Calculated properties

formula, space group, case, method, remark, result, lab value
daubréelite (FeCr₂S₄), -, -, PET-OMat-S (machine-learned potential), -, volume 17.7 Å³/atom, volume 17.83 Å³/atom (diffraction)
TiNb2MoN4, P3m1, -, DFT-PBE, -, energy of formation -1.02 eV/atom, -
ordered Sn₀.₅Ge₀.₅Se₀.₅Te₀.₅, "R3m, no. 160", -, DFT (LDA), -, lowest optical phonon at the zone centre (negative if imaginary) 68.38 cm⁻¹, -
PtZnGe2, P-3m1, -, DFT-PBE, -, density of states at the Fermi level 0.414 states/eV per atom; mean Fermi velocity 7.588 10⁵ m/s, -
Ho3Co6In5, Immm, -, DFT-PBE, -, volume 18.5 Å³/atom, -
BN, "Fmm2, no. 42", uniaxially strained by -3% along [010], DFT-PBEsol, -, hole mass (harmonic mean over directions) 0.923 m_e, -
Ti₃Al₅, "Pmmm, no. 47", uniaxially strained by -1% along [100], DFT-PBE, -, computed band gap 0.00 eV, -
GeSi₂, "C2/m, no. 12", (001)-plane biaxial strain: -3%, GFN1-xTB (tight binding), without LO-TO splitting, top optical phonon 467 cm-1, -
Zr₃CN₂, "C2/m, no. 12", "[001], [010] shear strain component = +1.8%", DFT-PBE, -, density of states within about 0.4 eV of the Fermi level 0.292 states/eV per atom; energy relative to the unstrained cell 2.024 meV/atom; shear stress 2.834 GPa, -
Cs₂PtCl₄, "P4/mmm, no. 123", -, DFT-PBEsol, without LO-TO splitting, top optical phonon 330 cm-1, -
Sn₅Cd₃O₈, "Cm, no. 8", -, SevenNet-0 (machine-learned potential), doubtful: it includes the strain energy of another functional's geometry, energy of formation -1.12 eV/atom, -
Bi₂O₃, "P3̄m1, no. 164", P = 3 GPa, DFT-PBE, -, volume 15.4 Å³/atom, Bi2O3 (P-421c) at ambient pressure: volume 16.91 Å³/atom (diffraction)
ordered Sn₀.₂₅Ge₀.₅Si₀.₂₅O₂, "Immm, no. 71", -, DFT-PBEsol, -, hole mass (harmonic mean over directions) 1.319 m_e; shear modulus (Hill average) 128.7 GPa; Young's modulus (Hill average) 325.7 GPa; highest zone-centre vibration of the computed cell 831.0 cm⁻¹; energy relative to the Cmmm order 10.89 meV/atom, -
W₄VN₅, "I4/m, no. 87", P = 1.5 GPa, DFT-PBEsol, -, lattice constant a 6.839 Å; lattice constant c 4.223 Å; density 14.40 g/cm³; mean distance to the nearest neighbour 2.098 Å; shortest distance from W to its first shell of neighbours 2.132 Å; longest distance from W to its first shell of neighbours 2.309 Å, -
ordered Ga₀.₅Al₀.₅Sb, "R3m, no. 160", -, DFT-PBE, -, computed smallest direct gap 0.184 eV, -
ordered CdS₀.₅Se₀.₅, "P4̄m2, no. 115", (001)-plane biaxial strain: +1.5%, PET-OMat-S (machine-learned potential), -, lowest optical phonon at the zone centre (negative if imaginary) 49.66 cm⁻¹, -